Calculated properties

PET-OMat-S (machine-learned potential) run on L12 TiZn₃ finished: volume per atom = 15.1 Å³ per atom [experiment: volume 15.20 Å³/atom (diffraction)]
PET-MAD-S 1.6 (machine-learned potential) run on K2AuAs (space group Cmcm), +2% biaxial strain in the (001) plane finished: volume per atom = 30.1 Å³ per atom
PBE run on Pb₂ZrTiO₆ (space group #99) finished: volume per atom = 14.3 Å³ per atom
AM05 run on In (space group #229) finished: volume per atom = 26.3 Å³ per atom [experiment: In (I4/mmm): volume 26.02 Å³/atom (diffraction)]
PBE run on TaVO₄ (space group #65), alternating spin-up and spin-down (010) planes finished: volume per atom = 11.3 Å³ per atom
MACE-MPA-0 (machine-learned potential) run on Ti₂CO₂ (space group #119), under 8 GPa pressure finished: volume per atom = 11.6 Å³ per atom
SevenNet-0 (machine-learned potential) run on TiW₃C₂ (space group #194) finished: volume per atom = 12.8 Å³ per atom
SevenNet-l3i5 (machine-learned potential) run on Bi₄Ti₃O₁₂ (space group #12) finished: volume per atom = 13.4 Å³ per atom [experiment: Bi4Ti3O12 (Fmmm): volume 12.97 Å³/atom (diffraction)]
PET-OMat-S (machine-learned potential) run on ordered Hf₀.₅Ti₀.₅Si₂ (space group #22) finished: volume per atom = 15.3 Å³ per atom
rev-vdW-DF2 run on AgSb₂AlSe₅ (space group #156) finished: volume per atom = 23.7 Å³ per atom
PBE run on hexagonal Ta₅Si₃, -1% equibiaxial strain in (0001) finished: volume per atom = 15.9 Å³ per atom [experiment: unstrained Ta5Si3 (I4/mcm): volume 15.44 Å³/atom (diffraction)]
GFN1-xTB (tight binding) run on W₃ReS₂Se₆ (space group #6) finished: volume per atom = 18.2 Å³ per atom
GFN1-xTB (tight binding) run on SnSi₅Ge₆ (space group #8) finished: volume per atom = 23.8 Å³ per atom
PBEsol run on V5CN4 (space group R-3m) finished: volume per atom = 8.5 Å³ per atom
PBEsol run on BaNbS3 (space group P63/mmc) finished: volume per atom = 22.4 Å³ per atom
PBEsol run on YSc₄N₅ (space group #87) finished: volume per atom = 11.8 Å³ per atom